First-principles data

ClFPb (#194), -0.5% uniaxial deformation along [0001] / DFT-HSE06 / theoretical smallest direct gap: 4.627 eV; vs measured: unstrained ClFPb (P4/nmm): optical gap = 4.59 eV (single crystal, transmission edge)
silicon carbide (#156) / PW91 / volume: 10.6 Å³ per atom; vs measured: SiC (R3m): volume = 10.35 Å³/atom (diffraction)
zinc manganite (#74) / DFT (LDA) / magnetic moment: 0.29 μB per atom
AuMnP (#189), lattice fixed to that of MnNiP / DFT-PBE / density of states within about 0.2 eV of the Fermi level: 0.493 states/eV per atom / spin polarisation near the Fermi level: -60.30 % / largest spin moment on one atom: 1.366 μB
CoNiPdRu (#47) / DFT-PBE / mean Fermi velocity: 2.623 10⁵ m/s / spin polarisation near the Fermi level: -18.25 % / largest spin moment on one atom: 1.807 μB
scheelite rubidium perrhenate / DFT-PBE (remark: doubtful) / hole mass (harmonic mean over directions): 7.668 m_e
HfS6Zr2 (#164), ε_biax = -3% in the (0001) plane / rev-vdW-DF2 / energy relative to the unstrained cell: 19.09 meV/atom / mean in-plane stress, positive in tension: -3.781 GPa
Hg4S7SeZn4 (#156), uniaxial ε_[0001] = -4.5%, ε⊥ = 0 / DFT-PBE / lowest optical phonon at the zone centre (negative if imaginary): 12.76 cm⁻¹
O6Si2Zr (#21), under 3 GPa / B3LYP / theoretical smallest direct gap: 7.267 eV
defect chalcopyrite mercury gallium selenide / r2SCAN+rVV10 / volume: 25.6 Å³ per atom
HfO6Sr2Ti (#123) / SevenNet-0 (machine-learned potential) / volume: 13.3 Å³ per atom
KNaZn2F6 (Fm-3m), at 3 GPa / DFT-PBE / lowest optical phonon at the zone centre (negative if imaginary): -105.8 cm⁻¹
KNaNbO6Ta (#47) / DFT-PBEsol / electron effective mass: 0.39 electron masses
BaLaLi10 (#47) / DFT-PBE / volume: 26.2 Å³ per atom
HfZr2Ti2N5 (C2/m), +2% biaxial strain in the (001) plane / SevenNet-0 (machine-learned potential) / volume: 11.5 Å³ per atom
F3LiMn (#148), (11-20)-plane biaxial strain: -1.5%, cell clamped out of plane / DFT-r2SCAN / magnetic moment: 0.00 μB per atom
KLaTi2O6 (Amm2), +1% biaxial strain in the (001) plane / vdW-DF-C09 / volume: 12.0 Å³ per atom
C2Ge2PbSi3 (#156), under 4 GPa / MS2 / theoretical band gap: 0.00 eV
AgCuInIr (#47) / vdW-DF-C09 / volume: 15.6 Å³ per atom
Ag3Ni3Sn2 (#25) / PET-OMat-S (machine-learned potential) / volume: 16.1 Å³ per atom
As2EuPd2 (#123) / DFT-PBE / magnetic moment: 1.37 μB per atom
germanium dioxide (#198) / r2SCAN+D3(BJ) / theoretical band gap: 3.96 eV; vs measured: GeO2 (rutile, P42/mnm): band gap = 4.6 eV
GeNBr, sheet / MS2 / ionization energy: 6.62 eV
C2SiTa (#156) / DFT (LDA) / formation energy: 0.06 eV per atom